Calculated properties

formula	space group	system	theory	ionization energy [eV]	expt.
ordered Cd0.5Hg0.5S	#160	(11-20) slab, 8.3 Å thick layer	PBE	5.77	-
BN	#42	2D slab, 2 ML	LDA	6.05	-
rock-salt ZnO	Fm-3m	(001) surface, 10.7 Å film	PBEsol	5.16	ZnO (P63mc): ionisation energy = 7.7 eV (hole-blocking layer, quoted as HOMO level)
Au2O3	#43	(010) slab, 9.6 Å thick layer	HSE06@PBE	7.48	-
tetragonal ZrO2	-	(100) slab, 3.6 Å thick layer	PBEsol	6.16	-
Ge2BiSbTe5	#8	(010) slab, 6.2 Å thick layer	r2SCAN	4.70	-
lonsdaleite (C)	#194	(0001) slab, 8.3 Å thick hydrogen-passivated film	PBE+D3	3.25	-
zincblende AlP	-	(110) slab, 5.8 Å thick layer	PBE	5.45	-
HfO2	-	thin film exposing the (100) face, ~9 Å thick	HSE06@PBE	6.24	-
Bi2OS2	#129	2D slab, 2 ML	HSEsol	5.39	-
t-Te	-	(0001) slab, 11.9 Å thick layer	MS2	5.45	Te (P3121): ionisation energy = 4.9 eV (photoemission threshold)
tungstenite (WS2)	#194	2D slab, 4 ML	r2SCAN+rVV10	5.38	WS2 (R3m): ionisation energy = 5.74 eV (film, 1 layer)